Computed values

According to r2SCAN with spin–orbit coupling, hole carriers in AgNbTeO6 (P-31c) (remark: The undoped crystal's own electrons and holes change the coefficient by 10 μV/K or more up to 10¹⁸ per cm³ at 600 K and up to 10¹⁹ at 900 K, and the second set's often at heavier doping and lower temperature too. Those values, of which some even have their sign reversed, hang on the gap, and on giving electrons and holes the same relaxation time. r2SCAN usually makes a gap too narrow. HSE06 gives these bands a gap of 1.99 eV) has a Seebeck coefficient at 900 K (doping 1e+18 per cm³) of -329 μV/K, a Seebeck coefficient at 900 K (doping 1e+19 per cm³) of 279 μV/K, a Seebeck coefficient at 900 K (doping 1e+20 per cm³) of 412 μV/K and a Seebeck coefficient at 900 K (doping 1e+21 per cm³) of 220 μV/K.

At the HSE06 with spin–orbit coupling level, hole carriers in B2 TiFe shows a Seebeck coefficient at 900 K (doping 1e+18 per cm³) of 10 μV/K, a Seebeck coefficient at 900 K (doping 1e+19 per cm³) of 10 μV/K, a Seebeck coefficient at 900 K (doping 1e+20 per cm³) of 10 μV/K and a Seebeck coefficient at 900 K (doping 1e+21 per cm³) of 15 μV/K.

At the r2SCAN+U and HSE06 level, CeNbO4 (C2/c) shows an electronic permittivity of 4.33, an ionic permittivity of 23.4, a refractive index of 2.08, a birefringence of 0.111, a reflectance below the gap of 0.123 and an electronic polarisability of 10.3 Å³ per formula unit. As measured, it has an electronic permittivity of 4.38 (polycrystal, oscillator fit to infrared reflectivity).

At the PBEsol on HSE06 bands with spin–orbit coupling level, free carriers (electrons) in molybdenite (MoS2) (P63/mmc) (remark: The mobility isn't shown to be converged with the carriers' mesh of wavevectors) shows a conductivity mass at 300 K (a) of 0.47 m_e and a conductivity mass at 300 K (c) of 3.1 m_e.